{"formula": "LaScAl2O6", "sg": "P4/mmm, No. 123", "case": "under 5 GPa pressure", "xc": "DFT (PBE)", "atomic volume [Å³/atom]": 10.1}
{"formula": "Ni2SSe", "sg": "P-6m2, No. 187", "case": "under 4.5 GPa pressure", "xc": "DFT (PBEsol)", "atomic volume [Å³/atom]": 13.4}
{"formula": "cubic antiperovskite Ca3SnO", "xc": "DFT (PBEsol)", "atomic volume [Å³/atom]": 21.9, "experiment": "volume = 22.59 Å³/atom (diffraction)"}
{"formula": "rock salt LaAs", "sg": "Fm-3m, No. 225", "case": "under 3 GPa pressure", "xc": "DFT (PBEsol)", "atomic volume [Å³/atom]": 27.5, "experiment": "LaAs (Fm-3m) at ambient pressure: volume = 28.72 Å³/atom (diffraction)"}
{"formula": "HfZrW2P4", "sg": "Pmm2", "case": "-0.75% biaxial strain in the (010) plane", "xc": "DFT (PBE)", "atomic volume [Å³/atom]": 16.2}
{"formula": "Ga2TeSe", "sg": "R3m", "xc": "DFT-LDA", "atomic volume [Å³/atom]": 26.1}
{"formula": "AlB7N8", "sg": "P-6m2, No. 187", "case": "under 2 GPa pressure", "xc": "PET-OMAD-S+D3(BJ) (machine-learned potential)", "atomic volume [Å³/atom]": 9.2}
{"formula": "HfNbTi2O8", "sg": "Pmmm, No. 47", "xc": "PET-OMat-S (machine-learned potential)", "atomic volume [Å³/atom]": 11.7}
{"formula": "breithauptite (NiSb)", "sg": "P63/mmc", "case": "+2% biaxial strain in the (0001) plane", "xc": "rSCAN", "atomic volume [Å³/atom]": 17.5, "experiment": "unstrained NiSb (P63/mmc): volume = 17.28 Å³/atom (diffraction)"}
{"formula": "Cd2Zn2S3Se", "sg": "P3m1", "case": "+1.5% uniaxial strain along [0001]", "xc": "Stillinger-Weber (force field)", "atomic volume [Å³/atom]": 23.3}
{"formula": "MgHg3Se4", "sg": "Pm, No. 6", "xc": "MACE-MPA-0 (machine-learned potential)", "atomic volume [Å³/atom]": 30.0}
{"formula": "NaFeO2", "sg": "C2/m", "xc": "DFT (PBEsol)", "atomic volume [Å³/atom]": 10.5, "experiment": "NaFeO2 (Pna21): volume = 13.60 Å³/atom (diffraction)"}
{"formula": "AgCrSeTe", "sg": "R3m", "case": "+3% biaxial strain in the (0001) plane", "xc": "optB88-vdW", "atomic volume [Å³/atom]": 28.2}
{"formula": "simple cubic Sb", "case": "under 4 GPa pressure", "xc": "PBE+D3(BJ)", "atomic volume [Å³/atom]": 27.1, "experiment": "Sb (Pm-3m) at ambient pressure: volume = 31.55 Å³/atom (diffraction)"}
{"formula": "PHF2", "sg": "P2_12_12_1, No. 19", "case": "under 1.5 GPa pressure", "xc": "r2SCAN+D3(BJ)", "atomic volume [Å³/atom]": 11.2}
{"formula": "Li2CdSb", "sg": "Fm-3m", "xc": "DFT (PBEsol)", "atomic volume [Å³/atom]": 18.8}
{"formula": "AuFeO3", "sg": "Cm, No. 8", "xc": "PBE+U", "atomic volume [Å³/atom]": 13.5}
{"formula": "Mg2TiGeO6", "sg": "R3, No. 146", "case": "+1% biaxial strain parallel to (0001)", "xc": "DFT (PBE)", "atomic volume [Å³/atom]": 10.4}
{"formula": "KFe2As2", "sg": "I4/mmm", "xc": "SCAN", "remark": "doubtful: it relaxed to a cell whose proportions differ from the given one's by over 8%", "atomic volume [Å³/atom]": 19.3}
{"formula": "GaSc3N4", "sg": "Pmm2, No. 25", "case": "under 2 GPa pressure", "xc": "SevenNet-l3i5 (machine-learned potential)", "atomic volume [Å³/atom]": 12.8}
{"formula": "CsNa2CuSe2", "sg": "P4mm, No. 99", "xc": "PET-MAD-S 1.6+D3(BJ) (machine-learned potential)", "atomic volume [Å³/atom]": 30.0}
{"formula": "Hf3Mo3C4Si2", "sg": "P-3m1, No. 164", "xc": "DFT (PBE)", "atomic volume [Å³/atom]": 13.2}
{"formula": "Sr2CuO3", "sg": "Immm", "case": "+1.5% uniaxial strain along [010]", "xc": "DFT (PBEsol)", "atomic volume [Å³/atom]": 14.3, "experiment": "unstrained Sr2CuO3 (Immm): volume = 14.54 Å³/atom (diffraction)"}
{"formula": "Cr2HfCN2", "sg": "I4/mmm, No. 139", "xc": "DFT (PBE)", "remark": "not the ground state", "atomic volume [Å³/atom]": 10.3}